SevenNet-0 (machine-learned potential) run on TiZrO4 (R-3m), at 3 GPa finished: volume per atom = 10 Å³ per atom
GGA-PBEsol run on GaAlPAs (R3m), +0.5% biaxial strain in the (11-20) plane finished: a-axis length = 3.945 angstrom, lattice parameter c = 19.37 angstrom, mass per unit volume = 3.881 g/cm³, mean NN distance = 2.391 angstrom, shortest bond length from Ga to its first coordination sphere = 2.370 angstrom, largest Ga–ligand distance in the first coordination shell = 2.436 angstrom
GW (G0W0 from PBE) run on AlSb, +3% uniaxial strain along [001], other dimensions held finished: calculated lowest direct band-gap energy E_dir = 2.023 eV [experiment: unstrained AlSb (F-43m): smallest direct gap 2.39 eV (extrapolated to 0 K)]
PET-MAD-S 1.6 (machine-learned potential) run on CdSiAs2 (R3m), +1.2% biaxial strain in the (0001) plane finished: volume per atom = 25 Å³ per atom
PET-OMat-S (machine-learned potential) run on MgNiSc4O8 (F-43m) finished: lowest Γ-point phonon frequency excluding acoustic modes (imaginary reported as negative) = 116.7 cm⁻¹
GGA-PBEsol run on SrCaHf2O6 (Pmm2) finished: a-axis length = 4.071 angstrom, unit-cell edge length b = 5.743 angstrom, lattice parameter c = 5.852 angstrom, mass per unit volume = 7.048 g/cm³, mean NN distance = 2.112 angstrom
GGA-PBE run on Fe3Rh2Ge (Fd-3m) finished: a-axis length = 11.14 angstrom
GGA-PBEsol run on Sn2SiGe3 (P3m1), +2% biaxial strain in the (0001) plane finished: volume per atom = 27 Å³ per atom
GGA-PBEsol run on In2GaSb2As (Imm2) (remark: without LO-TO splitting) finished: highest-frequency Γ mode without LO–TO splitting = 220 cm⁻¹
PET-MAD-S 1.6 (machine-learned potential) run on NbW3 (Ama2) finished: volume per atom = 17 Å³ per atom
GGA-PBE run on Si6C5Ge (Cm), +2.4% biaxial strain in the (001) plane, other dimensions held finished: calculated Eg = 0.0 eV
r²SCAN run on IrRh (Pmmm) finished: volume per atom = 14 Å³ per atom
PET-OMat-S (machine-learned potential) run on BaCa3O4 (C2/m) finished: volume per atom = 16 Å³ per atom
PET-OMat-S (machine-learned potential) run on CoZnSn8 (C222) (remark: without LO-TO splitting) finished: highest-frequency Γ mode without LO–TO splitting = 184 cm⁻¹
GGA-PBEsol run on Li7NbO6 (R3), +2% biaxial strain in the (0001) plane, other dimensions held finished: mean NN distance = 1.950 angstrom, shortest bond length from Nb to its first coordination sphere = 1.986 angstrom, largest Nb–ligand distance in the first coordination shell = 2.046 angstrom
GGA-PBEsol run on Si2As3PO14 (P1), -1% biaxial strain in the (001) plane finished: a-axis length = 4.449 angstrom, unit-cell edge length b = 6.427 angstrom, lattice parameter c = 7.437 angstrom, mass per unit volume = 4.326 g/cm³, mean NN distance = 1.656 angstrom, shortest bond length from Si to its first coordination sphere = 1.755 angstrom